Calculated properties

Task: estimate the GAM result for NbPd₃Zn₂ [#123].
Answer: volume 15.5 Å³ per atom

Q: What does PBEsol give for ZrTiC₂ [#59]?
A: The volume is 11.4 Å³ per atom.

Task: estimate the r2SCAN result for Rb₂AsPSe₆ [#44].
Answer: volume 32.4 Å³ per atom

Task: estimate the SCAN+rVV10 result for CeFeGe₃ [#107].
Answer: volume 17.4 Å³ per atom

Task: estimate the SevenNet-l3i5 (machine-learned potential) result for Sc4Zr [I4/m].
Answer: volume 24.0 Å³ per atom

Task: estimate the HSEsol result for Na₂CuTaS₄ [#121].
Answer: volume 23.6 Å³ per atom

Q: What does PBEsol give for LaIr₂B₂N [#139] (-0.8% [001] uniaxial strain)?
A: The volume is 12.5 Å³ per atom.

Task: estimate the MACE-MPA-0 (machine-learned potential) result for ScGaAl [#129].
Answer: volume 18.1 Å³ per atom

Task: estimate the LAK result for AuIrO₂ [#194].
Answer: volume 13.9 Å³ per atom

Task: estimate the LDA result for SiGe [Imm2].
Answer: volume 22.1 Å³ per atom

Task: estimate the PBEsol+D3(BJ) result for Li₂TlGaTe₄ [#82].
Answer: volume 29.8 Å³ per atom

Q: What does GFN1-xTB (tight binding) give for In₂GaN₃ [#164] (at a pressure of 20 GPa)?
A: The volume is 11.6 Å³ per atom.

Q: What does MACE-MPA-0 (machine-learned potential) give for Sr₄ZnCdP₂As₂ [#6]?
A: The volume is 29.6 Å³ per atom.

Q: What does HSE06 give for LaNiCuSi₂ [#119]?
A: The volume is 16.6 Å³ per atom.

Q: What does LDA give for MgNi₄Sb [#216]?
A: The volume is 12.7 Å³ per atom.

Q: What does PET-OMAD-S (machine-learned potential) give for KBSiS₄ [#82]?
A: The volume is 22.0 Å³ per atom.

Q: What does MACE-MPA-0 (machine-learned potential) give for CaMgTl₂Br₆ [#148]?
A: The volume is 33.3 Å³ per atom.

Q: What does r2SCAN give for Ba2LiAgP2 [C2/m]?
A: The volume is 25.9 Å³ per atom.

Task: estimate the LDA result for MgCdHf₂O₆ [#38].
Answer: volume 11.2 Å³ per atom

Task: estimate the PET-OMat-S (machine-learned potential) result for HfZrTa₂N₂ [#74].
Answer: volume 14.4 Å³ per atom

Task: estimate the vdW-DF-cx result for AlB2-type yttrium disilicide.
Answer: volume 18.9 Å³ per atom
When YSi2 (P6/mmm) is measured, the volume is 17.71 Å³/atom (diffraction).

Task: estimate the r2SCAN result for KAgRbIrH₆ [#216].
Answer: volume 13.7 Å³ per atom

Q: What does PET-OMat-S+D3(BJ) (machine-learned potential) give for Bi₂H₂ClI₃ [#156]?
A: The volume is 25.7 Å³ per atom.

Task: estimate the r2SCAN result for zinc metastannate (ZnSnO₃) [#38].
Answer: volume 16.6 Å³ per atom

Task: estimate the optB88-vdW result for AuGaS2 [I-42d].
Answer: volume 22.0 Å³ per atom

Q: What does PBEsol give for Sr₂HfPtO₆ [#12] (+3% (001) biaxial strain)?
A: The volume is 13.2 Å³ per atom.

Q: What does PBEsol give for HfTa₂C₃ [#164]?
A: The volume is 13.3 Å³ per atom.

Task: estimate the rVV10 result for CaMg2NSb [P4/mmm].
Answer: volume 19.1 Å³ per atom

Task: estimate the r2SCAN result for BaLaAu2Sn2 [P-3m1] (+0.5% uniaxial strain along [0001]).
Answer: volume 29.0 Å³ per atom

Task: estimate the TM result for MgSn₂Te₃ [#164].
Answer: volume 29.5 Å³ per atom

Task: estimate the PBEsol result for Pd₄GeSi [#123].
Answer: volume 15.6 Å³ per atom

Q: What does PET-OMAD-S (machine-learned potential) give for MgCuAl [Imma] (at 10 GPa)?
A: The volume is 14.0 Å³ per atom.